Simulation summary

Crystal, Symmetry, Case, Theory, Remark, Result, expt.
Al1 As2 Ga2 Sb1, I-4m2, -, PET-OMAD-S (machine-learned potential), -, polycrystalline shear modulus in the Voigt-Reuss-Hill approximation 33.20 GPa; VRH Young's modulus 83.66 GPa; elastic constant C11 108.2 GPa; elastic constant C12 23.88 GPa; elastic constant C13 43.46 GPa; elastic constant C33 84.82 GPa, -
Br2 Cu1 Li1, Pmn21, -, PET-OMAD-S (machine-learned potential), -, polycrystalline shear modulus in the Voigt-Reuss-Hill approximation 7.50 GPa; VRH Young's modulus 20.92 GPa, -
NiSi2, Fm-3m, -, SevenNet-l3i5 (machine-learned potential), -, polycrystalline shear modulus in the Voigt-Reuss-Hill approximation 17.16 GPa; VRH Young's modulus 49.65 GPa; elastic constant C11 169.9 GPa; elastic constant C12 147.7 GPa; elastic constant C44 22.97 GPa; Hill-averaged Poisson ratio 0.447, -
ordered In0.5Ga0.5P, P-4m2, keeping the InGaAs2 lattice, MACE-MPA-0 (machine-learned potential), -, polycrystalline shear modulus in the Voigt-Reuss-Hill approximation 29.45 GPa; VRH Young's modulus 71.02 GPa; elastic constant C11 82.02 GPa; elastic constant C12 9.99 GPa; elastic constant C13 26.53 GPa; elastic constant C33 72.18 GPa, -
zinc blende CdTe, -, -, PET-OMAD-S (machine-learned potential), -, polycrystalline shear modulus in the Voigt-Reuss-Hill approximation 13.32 GPa; VRH Young's modulus 36.04 GPa; elastic constant C11 51.13 GPa; elastic constant C12 35.42 GPa; elastic constant C44 18.98 GPa; Hill-averaged Poisson ratio 0.352, "shear modulus 14.2 GPa, Young's modulus 38.1 GPa (literature aggregate value), C11 53.51 GPa (zincblende, 298 K), C12 36.8 GPa (298 K), C44 20 GPa (single crystal), Poisson's ratio 0.41 (zincblende)"
Co1 Mg1 O2, P3m1, -, MACE-MPA-0 (machine-learned potential), not the ground state, polycrystalline shear modulus in the Voigt-Reuss-Hill approximation 49.30 GPa; VRH Young's modulus 131.9 GPa; elastic constant C11 213.0 GPa; elastic constant C12 118.0 GPa; elastic constant C13 95.92 GPa; elastic constant C33 182.2 GPa, -
L12 CoPd3, -, -, EAM (force field), -, polycrystalline shear modulus in the Voigt-Reuss-Hill approximation 62.32 GPa; VRH Young's modulus 169.7 GPa; elastic constant C11 252.1 GPa; elastic constant C12 179.6 GPa; elastic constant C44 89.64 GPa; Hill-averaged Poisson ratio 0.361, -
ordered InP0.5As0.5, P3m1, -, PET-OMAD-S (machine-learned potential), -, polycrystalline shear modulus in the Voigt-Reuss-Hill approximation 26.98 GPa; VRH Young's modulus 70.22 GPa; elastic constant C11 96.31 GPa; elastic constant C12 44.51 GPa; elastic constant C13 34.01 GPa; elastic constant C33 112.1 GPa, -
CsCl-type CsF, -, -, GGA-PBEsol, -, polycrystalline shear modulus in the Voigt-Reuss-Hill approximation 11.10 GPa; VRH Young's modulus 29.82 GPa; total energy with respect to the NaCl-type structure 82.93 meV per atom; Hill-averaged Poisson ratio 0.343, "CsF (NaCl structure, Fm-3m): shear modulus 9.61 GPa (polycrystal, 298 K, Voigt-Reuss-Hill average of single-crystal constants, from single-crystal elastic constants), Young's modulus 25.41 GPa (polycrystal, 298 K, Voigt-Reuss-Hill average of single-crystal constants, from single-crystal elastic constants), Poisson's ratio 0.323 (polycrystal, 298 K, Voigt-Reuss-Hill average of single-crystal constants, from single-crystal elastic constants)"
ordered In0.75Ga0.25Sb, R3m, -, PET-MAD-S 1.6 (machine-learned potential), -, polycrystalline shear modulus in the Voigt-Reuss-Hill approximation 23.00 GPa; VRH Young's modulus 58.77 GPa; elastic constant C11 78.11 GPa; elastic constant C12 28.10 GPa; elastic constant C13 24.54 GPa; elastic constant C33 86.26 GPa, -
rock salt AlAs, Fm-3m, -, PET-OMat-S (machine-learned potential), -, polycrystalline shear modulus in the Voigt-Reuss-Hill approximation 38.80 GPa; VRH Young's modulus 98.94 GPa; E − EZB 290.6 meV per atom, "AlAs (F-43m): shear modulus 42.4 GPa, Young's modulus 116 GPa"
GeSi3C4, P3m1, on the lattice of PbSi3C4, PET-OMat-S (machine-learned potential), -, polycrystalline shear modulus in the Voigt-Reuss-Hill approximation 145.5 GPa; VRH Young's modulus 305.4 GPa; elastic constant C11 333.9 GPa; elastic constant C12 27.31 GPa; elastic constant C13 -5.03 GPa; elastic constant C33 317.7 GPa, -
Hg3 Os4 Si3, C2/m, -, PET-MAD-S 1.6 (machine-learned potential), -, polycrystalline shear modulus in the Voigt-Reuss-Hill approximation 41.58 GPa; VRH Young's modulus 113.2 GPa; Hill-averaged Poisson ratio 0.361; longitudinal sound velocity vl (polycrystalline) 3.698 km/s; transverse elastic wave velocity in the polycrystal 1.726 km/s; Debye temperature from elastic constants 224.1 K, -
Ge1 N2 Zn1, P3m1, -, GGA-PBEsol, -, polycrystalline shear modulus in the Voigt-Reuss-Hill approximation 80.13 GPa; VRH Young's modulus 206.2 GPa; elastic constant C11 273.0 GPa; elastic constant C12 118.3 GPa; elastic constant C13 82.06 GPa; elastic constant C33 339.7 GPa, -
O4 Ta1 Ti1, Pnc2, -, PET-OMat-S (machine-learned potential), -, polycrystalline shear modulus in the Voigt-Reuss-Hill approximation 75.77 GPa; VRH Young's modulus 202.1 GPa; Hill-averaged Poisson ratio 0.333; longitudinal sound velocity vl (polycrystalline) 6.522 km/s; transverse elastic wave velocity in the polycrystal 3.260 km/s; Debye temperature from elastic constants 484.3 K, -
Al2 Bi1 La1 O6, P4/mmm, -, MACE-MPA-0 (machine-learned potential), -, polycrystalline shear modulus in the Voigt-Reuss-Hill approximation 113.7 GPa; VRH Young's modulus 286.2 GPa; elastic constant C11 316.1 GPa; elastic constant C12 137.1 GPa; elastic constant C13 137.7 GPa; elastic constant C33 316.5 GPa, -
Co3 Cu3 Pt2, P4mm, -, PET-OMat-S (machine-learned potential), -, polycrystalline shear modulus in the Voigt-Reuss-Hill approximation 73.46 GPa; VRH Young's modulus 192.9 GPa; elastic constant C11 233.7 GPa; elastic constant C12 138.7 GPa; elastic constant C13 142.3 GPa; elastic constant C33 231.9 GPa, -
Mn3 Ni3 P2 Sb1, P-6, -, SevenNet-l3i5 (machine-learned potential), -, polycrystalline shear modulus in the Voigt-Reuss-Hill approximation 48.36 GPa; VRH Young's modulus 131.0 GPa; elastic constant C11 215.5 GPa; elastic constant C12 121.3 GPa; elastic constant C13 120.1 GPa; elastic constant C33 198.2 GPa, -
cubic perovskite CaSnO3, -, -, GGA-PBE, -, polycrystalline shear modulus in the Voigt-Reuss-Hill approximation 83.31 GPa; VRH Young's modulus 210.9 GPa; elastic constant C11 294.9 GPa; elastic constant C12 77.27 GPa; elastic constant C44 69.61 GPa, "CaSnO3 (Pnma): shear modulus 88 GPa (powder, ultrasonic interferometry)"
Co1 Fe2 Pd3, Amm2, -, EAM (force field), -, polycrystalline shear modulus in the Voigt-Reuss-Hill approximation 46.78 GPa; VRH Young's modulus 128.4 GPa; Hill-averaged Poisson ratio 0.372; longitudinal sound velocity vl (polycrystalline) 4.742 km/s; transverse elastic wave velocity in the polycrystal 2.140 km/s; Debye temperature from elastic constants 303.5 K, -
TaP, P-6m2, -, PET-OMAD-S (machine-learned potential), -, polycrystalline shear modulus in the Voigt-Reuss-Hill approximation 113.0 GPa; VRH Young's modulus 284.8 GPa; elastic constant C11 268.8 GPa; elastic constant C12 118.4 GPa; elastic constant C13 166.6 GPa; elastic constant C33 405.8 GPa, -
Al1 O3 Y1, Imma, -, r2SCAN meta-GGA, -, polycrystalline shear modulus in the Voigt-Reuss-Hill approximation 107.4 GPa; VRH Young's modulus 274.8 GPa; ΔE (vs. R-3c phase) -1.23 meV per atom; Hill-averaged Poisson ratio 0.279; longitudinal sound velocity vl (polycrystalline) 8.071 km/s, Al1 O3 Y1 (Pnma): longitudinal speed of sound 8.127 km/s (isotropic value from measured K)
As1 Ga1 In2 P2, P3m1, -, r2SCAN meta-GGA, -, polycrystalline shear modulus in the Voigt-Reuss-Hill approximation 37.99 GPa; VRH Young's modulus 96.39 GPa; elastic constant C11 126.4 GPa; elastic constant C12 43.66 GPa; elastic constant C13 36.23 GPa, -
Co4 Fe1 Pt3, I4/mmm, -, EAM (force field), -, polycrystalline shear modulus in the Voigt-Reuss-Hill approximation 53.43 GPa; VRH Young's modulus 147.5 GPa; elastic constant C11 302.0 GPa; elastic constant C12 136.3 GPa; elastic constant C13 191.9 GPa; elastic constant C33 216.6 GPa, -